First-principles data

* Fe1 Ni3 Pt1 (space group I4mm, No. 107), -2% equibiaxial strain in (001): PET-OMat-S (machine-learned potential) mean atomic volume 11.9 Å^3/atom
* La1 Te1 (space group P63mc, No. 186): DFT (LDA) (remark: doubtful: it relaxed to a cell whose proportions differ from the given one's by over 8%) mean atomic volume 39.8 Å^3/atom [experiment: La1 Te1 (Fm-3m): volume = 32.91 Å³/atom (diffraction)]
* Nb1 O6 Ta2 (space group P-3m1, No. 164), -1.2% equibiaxial strain in (0001): DFT-PBE mean atomic volume 10.3 Å^3/atom
* Au1 Te2 Tl1 (space group I-4m2, No. 119): DFT-PBEsol mean atomic volume 28.6 Å^3/atom